{"compound": "zirconium titanium silicide (ZrTi3Si4)", "space_group": "Cm", "system": "under uniaxial strain of -2% in the [100] direction", "method": "HSE06", "theoretical band gap [eV]": 0.00}
{"compound": "Sn2GeSi", "space_group": "C2", "system": "under uniaxial strain of +2.4% in the [100] direction", "method": "HSE06", "remark": "doubtful", "theoretical minimum vertical band gap [eV]": 0.438}
{"compound": "fluorite-type AuIn2", "method": "HSE06", "theoretical band gap [eV]": 0.00, "measured": "band gap = 0 eV (a metal, no gap)"}
{"compound": "lithium lanthanum indium oxide (Li2LaInO4)", "space_group": "I-42m", "method": "GAM", "volume per atom [A^3/atom]": 13.5}
{"compound": "Rb2KPdCl4F2", "space_group": "C2/m", "method": "r2SCAN", "volume per atom [A^3/atom]": 25.5}
{"compound": "strontium scandium silver selenide (SrScAgSe3)", "space_group": "Cmcm", "method": "HSE06", "theoretical minimum vertical band gap [eV]": 2.020}
{"compound": "zirconium tantalum boride (ZrTaB4)", "space_group": "P6/mmm", "system": "superlattice with 1/1 periodicity", "method": "r2SCAN", "bulk resistivity at room temperature [μΩ cm]": 6.4}
{"compound": "alpha-tin monoxide", "space_group": "P4/nmm", "system": "under uniaxial strain of -1% in the [110] direction", "method": "LDA", "density of electronic states g(E) within roughly 0.2 eV on either side of the Fermi level [states/eV per atom]": 0.048}
{"compound": "lanthanum yttrium oxide (LaY3O6)", "space_group": "Cm", "method": "PBEsol", "volume per atom [A^3/atom]": 13.9}
{"compound": "titanium", "space_group": "Fddd", "method": "r2SCAN", "volume per atom [A^3/atom]": 17.2, "measured": "Ti (P63/mmc): volume = 17.66 Å³/atom (diffraction)"}
{"compound": "francium cesium titanium chloride (FrCsTiCl6)", "space_group": "F-43m", "method": "PBEsol", "remark": "without LO-TO splitting", "highest optical phonon frequency at Γ [cm-1]": 325}
{"compound": "CaRhSi3", "space_group": "I4mm", "method": "PBEsol", "theoretical band gap [eV]": 0.00}
{"compound": "sodium lithium strontium bromide (NaLiSrBr4)", "space_group": "Cm", "method": "DD-RSH-CAM", "theoretical minimum vertical band gap [eV]": 7.374}
{"compound": "sodium silver chloride (Na2AgCl3)", "space_group": "Immm", "system": "+2% isotropic strain within the (001) plane", "method": "PET-OMat-S+D3(BJ) (machine-learned potential)", "volume per atom [A^3/atom]": 21.8}
{"compound": "magnesium silver indium selenide (Mg2AgInSe4)", "space_group": "I-42m", "system": "+0.75% isotropic strain within the (100) plane", "method": "PBEsol", "remark": "without LO-TO splitting", "highest optical phonon frequency at Γ [cm-1]": 276}
{"compound": "GaB2P3", "space_group": "P3m1", "system": "+1.6% isotropic strain within the (0001) plane", "method": "LDA", "strain energy [meV per atom]": 6.064, "average in-plane stress (tensile positive) [GPa]": 4.382}